First-principles data

[HSE06] BaSr2Au3O6 (space group No. 12) (remark: doubtful: the cells may differ in a second way, such as a distortion that only some of them made, so their differences needn't come from the stated change): density of states within about 0.4 eV of the Fermi level = 0.720 states/eV per atom, highest zone-centre vibration of the computed cell = 683.3 cm⁻¹, energy of mixing from BaAuO2 and SrAuO2 in the R-3m structure = -16.84 meV/atom
[PET-OMAD-S (machine-learned potential)] SrCaRu2Ge2 (space group No. 99): formation energy = -0.5 eV per atom
[PET-OMAD-S (machine-learned potential)] LaRu2Ga2 (space group No. 139) (remark: doubtful: it relaxed to a cell whose proportions differ from the given one's by over 8%): elastic constant C11 = 115.2 GPa, elastic constant C12 = 109.8 GPa, elastic constant C13 = 99.33 GPa, elastic constant C33 = 134.9 GPa, elastic constant C44 = -10.09 GPa
[PBEsol] K3VO4 (space group No. 121), +1% (001) biaxial strain: volume = 20 Å³ per atom; vs expt.: unstrained K3VO4 (I-42m): volume = 17.82 Å³/atom (diffraction)
[r²SCAN+D3(BJ)] YHBr2 (space group No. 194): electron effective mass = 1.06 electron masses
[PBEsol] MgHfN2 (space group I41/amd): lowest optical phonon at the zone centre (negative if imaginary) = 133.9 cm⁻¹, mean lattice thermal conductivity at 300 K = 18.12 W/(m K), lattice thermal conductivity across the c axis at 300 K = 19.05 W/(m K), lattice thermal conductivity along the c axis at 300 K = 16.25 W/(m K), mean lattice thermal conductivity at 300 K with a single isotope of each element = 18.47 W/(m K)
[r²SCAN] TaIr2 (space group Cmcm): volume = 15 Å³ per atom
[HSE06] Sr4Au4As3P (space group Imm2), -0.5% biaxial strain in the (001) plane (remark: without LO-TO splitting): highest zone-center phonon = 306 cm⁻¹
[PBEsol] In4I2BrCl (space group Cm): transverse speed of sound in a polycrystal = 1.188 km/s, elastic Debye temperature = 118.0 K
[r²SCAN+rVV10] NbWTe4 (space group No. 10): density of states within about 0.2 eV of the Fermi level = 0.499 states/eV per atom, shear modulus (Hill average) = 27.90 GPa, Young's modulus (Hill average) = 66.66 GPa, Poisson's ratio (Hill average) = 0.195
[PBEsol] ordered PbS0.25Te0.75 (space group No. 12): lowest optical phonon at the zone centre (negative if imaginary) = 34.60 cm⁻¹
[WC] Cu2In3 (space group P-3m1): density of states within about 0.2 eV of the Fermi level = 0.400 states/eV per atom
[PET-OMat-S (machine-learned potential)] BaSrICl3 (space group No. 160): formation energy = -2.5 eV per atom
[OFR2] AuBiOTe (space group No. 67): volume = 21 Å³ per atom
[MACE-MPA-0+D3(BJ) (machine-learned potential)] YGaCO (space group P63mc) (remark: without LO-TO splitting): highest zone-center phonon = 499 cm⁻¹
[r²SCAN] Cs2GaCl5 (space group I4mm) (remark: without LO-TO splitting): highest zone-center phonon = 344 cm⁻¹
[MS-PBEl] FeAl (space group No. 74), +3% (001) biaxial strain (remark: doubtful: it relaxed to a cell whose proportions differ from the given one's by over 8%): volume = 13 Å³ per atom; vs expt.: unstrained FeAl (Pm-3m): volume = 12.32 Å³/atom (diffraction)
[r²SCAN] B3P2Bi (space group No. 156): density of states within about 0.4 eV of the Fermi level = 0.077 states/eV per atom, shear modulus (Hill average) = 104.0 GPa, Young's modulus (Hill average) = 245.2 GPa, elastic constant C11 = 270.1 GPa, elastic constant C12 = 63.45 GPa, elastic constant C13 = 39.16 GPa
[HSEsol] Zr3Cu2 (space group No. 139), P = 4 GPa: density of states within about 0.2 eV of the Fermi level = 0.572 states/eV per atom
[PBEsol] MgYZn2In (space group No. 119): lowest optical phonon at the zone centre (negative if imaginary) = 90.47 cm⁻¹
[SevenNet-l3i5 (machine-learned potential)] NbTa2Mo3 (space group No. 35): volume = 17 Å³ per atom
[MACE-MPA-0+D3(BJ) (machine-learned potential)] MgZn5Se6 (space group No. 156): elastic constant C44 = 19.02 GPa, Poisson's ratio (Hill average) = 0.335, longitudinal speed of sound in a polycrystal = 4.381 km/s, transverse speed of sound in a polycrystal = 2.182 km/s, elastic Debye temperature = 254.7 K
[PBEsol] CsClF6 (space group No. 166), +1% strain applied along the [11-20] axis (remark: doubtful: two programs disagree under PBEsol): volume = 18 Å³ per atom
[LDA (VWN)] HfNbN2 (space group P-3m1), on the lattice of HfZrN2: calculated band gap = 0.0 eV